DFT results

Crystal  Symmetry  Case  Functional  Calculated electronic band gap [eV]  lab value
rutile SnO₂  -  -  GLLB-SC  3.02  band gap 3.5 eV (n-type electrode)
ordered ScAs₀.₇₅P₀.₂₅  Pm3̄m, no. 221  -  DFT-LDA  0.00  -
ZB GaAs  -  -  DFT (PBE)  0.15  band gap 1.4 eV (zincblende)
zinc-blende Si₀.₅Ge₀.₅  -  -1% biaxial strain in the (001) plane  HSE06 hybrid DFT  1.01  Si0.5Ge0.5 (alloy, amorphous): optical gap 1.45 eV (film, hydrogenated a-Si,Ge:H, about 50 at.% Ge, glow discharge, Tauc plot)
wurtzite BN  -  -  DFT-LDA  5.07  BN (hexagonal, P63/mmc): band gap 5.96 eV
zinc-blende AlSb  -  -  DFT (PBE)  1.23  band gap 1.6 eV
ordered Ga₀.₂₅Al₀.₇₅As  P3m1, no. 156  -  GW (G0W0@PBEsol)  1.87  Ga0.25Al0.75As (alloy, F-43m): band gap 2.0 eV (300 K, indirect, Schottky barrier photoresponse)
KAs4O6Br  P6/mmm  on the lattice of KAs4O6Cl  HSE06@PBE  4.25  -
TiAgAl2  P3m1  -  rev-vdW-DF2  0.00  -
zinc-blende CdSe  F4̄3m, no. 216  +2.4% biaxial strain in the (001) plane, other dimensions held  HSE06@PBE  1.21  unstrained CdSe (zincblende, F-43m): band gap 1.7 eV (300 K)
AlBPSb  P3m1  -  GW (G0W0@PBE)  1.20  -
wurtzite AlN  P63mc  -  r2SCAN+D3(BJ)  5.02  band gap 6.2 eV (2H, 300 K)
AlBNAs  R3m, no. 160  +1.6% biaxial strain in the (10-10) plane  PBE0  1.56  -
zinc-blende AgBr  -  -  PBE0  2.61  AgBr (Fm-3m): band gap 2.6 eV (optical excitation energy)
lonsdaleite Si  -  at 8 GPa  SCC-DFTB (tight binding)  2.03  Si (4-layer polytype, P63/mmc) at ambient pressure: band gap 1.2 eV (optical transmission)
wurtzite ZnO  -  -  HSE06@PBE  2.57  band gap 3.3 eV (298 K)
ordered Mg₀.₅Zn₀.₅Te  P4̄m2, no. 115  -  HSE06 hybrid DFT  2.49  -
C49 TiSi2  Cmcm  -  DFT-LDA  0.00  band gap 0 eV (C49, metallic, no gap)
Al3P2As  P3m1  -  WC  1.25  -
ZnTe  F-43m  +3% biaxial strain in the (001) plane, other dimensions held  HSE06 hybrid DFT  1.91  unstrained ZnTe (zincblende, F-43m): band gap 2.3 eV
rock-salt LiI  -  -  HSE06@PBE  5.27  band gap 5.9 eV
Nb₂AlC  P6₃/mmc, no. 194  on the lattice of Nb2SC  DFT (PBE)  0.00  unstrained Nb2AlC (P63/mmc): band gap 0 eV (a metal, no gap)
tetragonal PbTiO3  P4mm  +1.6% biaxial strain in the (001) plane  HSE06 hybrid DFT  2.87  -
CuAu-ordered In₀.₅Ga₀.₅Sb  P4̄m2, no. 115  -  AM05  0.00  In0.5Ga0.5Sb (alloy, F-43m): band gap 0.43 eV
GaAlAs2  P3m1  +3.6% uniaxial strain along [0001], other dimensions held  PBE0  1.97  -
α-CsCl  -  -  HSE06@PBE  6.64  band gap 8.3 eV
Cs₂NaVCl₆  Fm3̄m, no. 225  -  DFT (PBEsol)  0.00  band gap 2.64 eV (optical absorption)
antifluorite K₂Se  Fm3̄m, no. 225  -  HSE06@PBE  3.05  -
LiF  Fm3̄m, no. 225  +1.5% uniaxial strain along [001], other dimensions held  GW (G0W0@PBE)  13.35  unstrained LiF (Fm-3m): band gap 13.7 eV (single crystal, direct)
half-Heusler ZrCoAs  -  -  DFT-LDA  1.23  -
D022 NbAl3  I4/mmm  at 5 GPa  DFT (PBEsol)  0.00  NbAl3 (tI8 (Al3Ti type), I4/mmm) at ambient pressure: band gap 0 eV (a metal, no gap)
berndtite (SnS₂)  P3̄m1, no. 164  -  GW (G0W0@PBEsol)  1.95  optical gap 2.29 eV (300 K, piezoreflectance)